According to SCAN, In incorporated on the Mg sublattice (site 2 of 2) in Mg3B2O6 (space group Pnnm, orthorhombic) (1 in 12) has a calculated widest gap in the density of states around EF of 3.684 eV and a calculated highest occupied to lowest unoccupied eigenvalue gap of 0.000 eV.

At the GGA-PBE level, N substituting for O (next to 3 Sn) in Sn3SiO8 (space group R-3) (1 in 16) shows a calculated widest gap in the density of states around EF of 1.001 eV and a calculated highest occupied to lowest unoccupied eigenvalue gap of 1.001 eV.

According to GGA-PBE, HfZr3O8 (space group Pmm2) has a calculated widest gap in the density of states around EF of 4.144 eV and a calculated highest occupied to lowest unoccupied eigenvalue gap of 4.144 eV.

At the GGA-PBE level, orthorhombic LiMgN shows a calculated widest gap in the density of states around EF of 2.375 eV and a calculated highest occupied to lowest unoccupied eigenvalue gap of 2.375 eV. As measured, LiMgN (alloy, Fm-3m) has a band gap of 3.2 eV (photoacoustic spectroscopy).